DFT results

Task: estimate the rev-vdW-DF2 result for TiPt2Se6 in P-3m1.
Answer: formation energy -0.6 eV/atom

Task: estimate the PBE+D3(BJ) result for Na4SrS2F2 in P4/mmm.
Answer: volume 25 Å³/atom

Q: What does MACE-MPA-0 (machine-learned potential) give for HgIn2As2Br2 in C2 (+3.38% shear strain between [001] and [010]) (remark: doubtful: it relaxed to a cell whose proportions differ from the given one's by over 8%)?
A: The energy relative to the unstrained cell is 0.748 meV/atom and the shear stress is 0.208 GPa.

Q: What does r2SCAN give for wurtzite AgBr in P63mc?
A: The calculated band gap is 1.6 eV.
Measurements on AgBr (Fm-3m) find a band gap of 2.6 eV (optical excitation energy).

Task: estimate the PBEsol result for Hf2GeO6 in P-3m1.
Answer: formation energy -2.8 eV/atom

Task: estimate the PET-MAD-S 1.6 (machine-learned potential) result for PbZn4S5 in I-4m2 (remark: without LO-TO splitting).
Answer: highest zone-center phonon frequency 321 cm-1

Task: estimate the rVV10 result for Zn2SbI in P-6m2 (0.5 GPa).
Answer: volume 26 Å³/atom

Task: estimate the PBEsol result for Ba2ZrTiO6 in P4mm (-3.6% isotropic strain within the (001) plane).
Answer: mean electron effective mass 0.70 m_e

Task: estimate the rigid-ion Morse (force field) result for cubic perovskite BaSnO3.
Answer: bulk modulus 154 GPa
As measured, BaSnO3 (Pm-3m) has a bulk modulus of 145.87 GPa (cubic, ceramic, 298 K, about 95% dense, derived from measured E and G).

Q: What does PBE give for Cd3Zn3S5Se in Cm?
A: The hole mass (harmonic mean over directions) is 0.352 m_e.

Task: estimate the LDA result for PbSi5N8 in R-3m.
Answer: calculated smallest direct gap 0.956 eV

Task: estimate the MACE-MPA-0 (machine-learned potential) result for SrRuO3 in I4/mcm (+3.6% uniaxial strain along [100]).
Answer: volume 13 Å³/atom
Experimentally, unstrained SrRuO3 (Pnma) has a volume of 12.08 Å³/atom (diffraction).

Q: What does r²SCAN+D3(BJ) give for AlNbSe2Te2 in P-6m2?
A: The calculated band gap is 0.0 eV.

Q: What does PW91 give for a 2D form of FeSe (uniaxial strain εxx = +2%, x ∥ shortest lattice vector) (remark: doubtful)?
A: The density of states within about 0.2 eV of the Fermi level is 0.697 states/eV per atom.

Q: What does WC give for ZnPt in P213?
A: The density of states within about 0.2 eV of the Fermi level is 0.403 states/eV per atom.

Q: What does PBE give for PdNiAg2 in Pmmm (↑↓↑↓ spin stacking of (001) planes)?
A: The volume is 15 Å³/atom.